Simulation summary

Compound  Space group  Case  measured  Theory  Remark  Result
Na3As-type lithium phosphide  -  under biaxial strain of +2% in the (0001) plane  unstrained Li3P (P63/mmc): volume = 14.63 Å³/atom (167 K, diffraction)  PBE+D3  -  average volume per atom 14.4 Å3/atom
Co3Ir  Pmm2, #25  +3% biaxial strain in (001), no Poisson relaxation  -  SevenNet-0 (machine-learned potential)  -  E_strain 26.23 meV per atom; avg. in-plane stress (+ = tension) 11.05 GPa
SnCdO2  P21/m, #11  -  -  LDA  -  formation enthalpy -1.33 eV per atom
YSc2InN4  I-4m2, #119  -  -  PET-OMat-S (machine-learned potential)  -  formation enthalpy -1.31 eV per atom
Pd4GeSi  Pmmn, #59  -  -  AM05  doubtful: it includes the strain energy of another functional's geometry  formation enthalpy -0.50 eV per atom
Mg6CuSb  Amm2  -  -  PBEsol  -  formation enthalpy -0.02 eV per atom
Cs2AgYCl6  Fm-3m, #225  +4.5% strain applied along the [001] axis  -  r2SCAN  -  hole conductivity effective mass (directional harmonic mean) 0.871 m_e
HfMo3N4  P2/m  -  -  SCAN  -  density of electronic states g(E) within roughly 0.2 eV on either side of the Fermi level 0.439 states/eV per atom
C  -  sheet, +1.2% biaxial strain in its plane  -  CHGNet 0.3.0 (machine-learned potential)  without LO-TO splitting  highest-frequency Γ mode without LO–TO splitting 1139 cm^-1
yttrium metaborate  Ibam, #72  under biaxial strain of +1.2% in the (100) plane  -  r2SCAN+SOC  -  electron effective mass 1.03 m_e
TiSi3C4  P3m1  -  -  MACE-MPA-0 (machine-learned potential)  -  lowest optical phonon frequency at Γ (imaginary shown as negative) 133.4 cm^-1
Pt7Rh  P4/mmm  -  -  PBEsol  -  theoretical band gap Eg 0.00 eV
LiLaMn2O6  Pmc21  -  -  PBE+U  -  average volume per atom 11.0 Å3/atom
sodium tantalate  Pnma, #62  under 8 GPa pressure  -  PET-MAD-S 1.6+D3(BJ) (machine-learned potential)  -  enthalpy difference with respect to the Pm-3m structure -69.49 meV per atom
Pb4GeSeTe4  R3m, #160  -  -  PBEsol  doubtful  electron effective mass 0.12 m_e
Sn2Ge3SiN8  Cm  +2.4% uniaxial strain along [001]  -  PET-OMAD-S (machine-learned potential)  -  E_strain 6.456 meV per atom; applied uniaxial stress (σ > 0 for tension) 7.963 GPa
BaNb2V2O11  R-3m, #166  -  -  PBE  -  formation enthalpy -2.71 eV per atom
BaSrZr2O6  Cm, #8  at the lattice parameters of BaSrTi2O6  -  PBEsol  -  mean NN distance 2.108 Å; avg. NN distance at the Zr site (6 neighbors) 1.978 Å
ZrMo5N6  C2/m, #12  under biaxial strain of +0.8% in the (001) plane  -  PBEsol  -  average volume per atom 10.3 Å3/atom
Mg4TiSiO8  P3m1  -  -  PBEsol  -  total (electronic + ionic) dielectric constant 8.7
InGaPAs  P-4m2, #115  under biaxial strain of -3.6% in the (110) plane  -  GFN1-xTB (tight binding)  without LO-TO splitting  highest-frequency Γ mode without LO–TO splitting 373 cm^-1
MgCdZnSe3  P3m1, #156  -  -  PBEsol  -  ρ_calc 5.967 g/cm³; mean NN distance 2.703 Å; cell length a 3.857 Å; lattice parameter c 9.483 Å; avg. NN distance at the Se site (6 neighbors) 2.732 Å
Pb3HfNb2O9  Cmmm, #65  under biaxial strain of -1.2% in the (001) plane  -  r2SCAN  doubtful  E_strain 5.043 meV per atom
Co2GeSi  Pmn21, #31  -  -  PW91  doubtful  formation enthalpy -0.27 eV per atom